crystal	space group	system	functional	remark	calculated Eg [eV]	measured
Pt3Y2Si	R-3m	-	OFR2	-	0.00	-
AuPd2	C2/c	-	BLYP	-	0.00	-
Zn2FePd3	P4/mmm	on the lattice of Pd3FeCu2	HSE06 hybrid DFT	-	0.00	-
HfSr2S4	I4/mmm	-	HSE06 hybrid DFT	-	1.07	-
Cd6ZnSe7	R3m	-	AM05	-	0.55	-
SnScBa2O6	Fm-3m	-	HSE06 hybrid DFT	-	0.00	-
Au2ScLuO6	P2/m	on the lattice of ScGaAu2O6	rMS-RPBEl	-	0.65	-
In2Zr4BO	P-3m1	-	HSE06 hybrid DFT	-	0.00	-
NbCuO3	C2/m	+1% biaxial strain in the (001) plane	HSE06 hybrid DFT	-	2.32	unstrained NbCuO3 (monoclinic, C2/m): band gap = 2.0 eV
Ta2V2WRu	P4mm	-	HSE06 hybrid DFT	-	0.00	-
Ba4BiAsO8	Cmmm	-	GGA-PBEsol	-	1.46	-
Ag3Sn	I4/mmm	-	HSE06 hybrid DFT	-	0.00	Ag3Sn (Pmmn): band gap = 0 eV (a metal, no gap)
Ga2AgMg6	P-62m	-	MS-B86bl	-	0.00	-
AuZn	P-6m2	on the lattice of AuAl	HSE06 hybrid DFT	-	0.00	unstrained AuZn (CsCl type, Pm-3m): band gap = 0 eV (a metal, no gap)
gray elemental selenium	-	+3.38% shear strain between [0001] and [1-100]	r²SCAN+D3(BJ)	doubtful: two programs disagree under rev-vdW-DF2	0.98	unstrained Se (P3121): band gap = 1.8 eV (0 K)
Sc2SeTe	R-3m	-	WC	-	0.00	-
Ti2VSi3	Amm2	at 8 GPa	HSE06 hybrid DFT	-	0.00	-
CsCl2	I4/mmm	-1% uniaxial strain along [100]	r²SCANh	-	3.28	-
NbSr2O4	I4/mmm	-	SCAN+rVV10	-	0.00	-
Ga3InP2As2	Pm	-	HSE06 hybrid DFT	-	1.11	-
ZrSiC2	P6_3mc	-2.25% biaxial strain in the (0001) plane	HSE06 hybrid DFT	-	1.44	-
antifluorite lithia	-	-0.5% uniaxial strain along [001]	HSE06 hybrid DFT	-	6.59	unstrained Li2O (Fm-3m): band gap = 8.0 eV
Al4GaSb5	R3m	-	AM05	-	0.64	Al0.8Ga0.2Sb (alloy, F-43m): band gap = 1.49 eV (300 K, cast ingot, p-type 8.6e17 to 2.8e18 cm-3, optical)
AlScN2	Cmmm	-	evGW0@r²SCAN	-	2.22	-
BiVSr3O8	R3m	-	PBEsol+U	-	1.68	-
Hf2AlSi2	Immm	-0.8% biaxial strain in the (010) plane	HSE06 hybrid DFT	-	0.00	-
elemental phosphorus (P)	R-3m	-	HSE06+D3	-	3.74	P (A17, Cmce): band gap = 0.3 eV
GaNiPt2	P4/mmm	+6.75% shear strain between [001] and [100]	HSE12s	-	0.00	-
A15 PtV3	-	+2.4% biaxial strain in the (001) plane	HSE06 hybrid DFT	-	0.00	unstrained PtV3 (A15, Pm-3n): band gap = 0 eV (a metal, no gap)
PtRuMoTa	Pmmm	-	r2SCAN meta-GGA	-	0.00	-
Fe2YLaGe2Si4	Amm2	on the lattice of LaYRu2Ge2Si4	GAM	-	0.00	-
Ge9C	R3m	on the lattice of Si9C	HSE06 hybrid DFT	-	0.00	-